Computed values

Within r2SCAN, GaTiCu<sub>2</sub> in Fm-3m, No. 225 is found to have a phonon-limited resistivity at 300 K of 18.0 μΩ cm. ZnCuCaSi<sub>2</sub> in I-4m2, No. 119 was studied in PBEsol, where its phonon-limited resistivity at 300 K equals 10.8 μΩ cm. Within r2SCAN, LuMgPd2 in Fm-3m is found to have a phonon-limited resistivity at 300 K of 8.8 μΩ cm. Os2Au3Al3 in P4/mmm was studied in r2SCAN, where its phonon-limited resistivity at 300 K equals 12.1 μΩ cm. Within PBEsol, NbSiAs in P4/nmm, No. 129 is found to have a phonon-limited resistivity at 300 K of 38.6 μΩ cm. As measured, it has a resistivity of 410 μΩ cm (300 K). Ti<sub>4</sub>C<sub>3</sub>N in Pm-3m, No. 221 was studied in r2SCAN, where its phonon-limited resistivity at 300 K equals 15.2 μΩ cm. B1 scandium monoselenide was studied in PBEsol, where its phonon-limited resistivity at 300 K equals 42.9 μΩ cm. Within PBEsol, CaPtSi3 in I4mm is found to have a phonon-limited resistivity at 300 K of 22.1 μΩ cm. Within PBEsol, NbZrCAs in P-3m1, No. 164 is found to have a phonon-limited resistivity at 300 K of 17.6 μΩ cm. Within PBEsol, KWO3 in Pm-3m is found to have a phonon-limited resistivity at 300 K of 5.8 μΩ cm. MoLiN<sub>2</sub> in R3m, No. 160 was studied in PBEsol, where its phonon-limited resistivity at 300 K equals 124.8 μΩ cm. Within r2SCAN, cubic perovskite NbBaO<sub>3</sub> is found to have a phonon-limited resistivity at 300 K of 9.9 μΩ cm. LaCd2Al2 in I4/mmm was studied in PBEsol, where its phonon-limited resistivity at 300 K equals 24.8 μΩ cm. Within r2SCAN, IrBaGe<sub>3</sub> in I4mm, No. 107 is found to have a phonon-limited resistivity at 300 K of 28.8 μΩ cm. Within PBEsol, CaNiPF in P4/nmm is found to have a phonon-limited resistivity at 300 K of 36.1 μΩ cm. Within PBEsol, Hf2B2Bi in P-6m2 is found to have a phonon-limited resistivity at 300 K of 18.2 μΩ cm. Within r2SCAN, In<sub>3</sub>Zr in I4/mmm, No. 139 is found to have a phonon-limited resistivity at 300 K of 14.1 μΩ cm. Within PBEsol, YAl2 in Fd-3m is found to have a phonon-limited resistivity at 300 K of 34.7 μΩ cm. Cu<sub>2</sub>Ba<sub>2</sub>K<sub>3</sub> in P-6m2, No. 187 was studied in r2SCAN, where its phonon-limited resistivity at 300 K equals 19.4 μΩ cm. Within PBEsol, LaRhGa3 in Cmcm is found to have a phonon-limited resistivity at 300 K of 36.5 μΩ cm. Within PBEsol, RhLaN in P4<sub>2</sub>/mmc, No. 131 is found to have a phonon-limited resistivity at 300 K of 13.6 μΩ cm. Within PBEsol, Zn<sub>2</sub>PtNi in P4/mmm, No. 123 is found to have a phonon-limited resistivity at 300 K of 4.3 μΩ cm. AlLaGeH in P4/nmm, No. 129 was studied in PBEsol, where its phonon-limited resistivity at 300 K equals 36.1 μΩ cm. Within r2SCAN, AlIrMgLi in F-43m, No. 216 is found to have a phonon-limited resistivity at 300 K of 9.3 μΩ cm.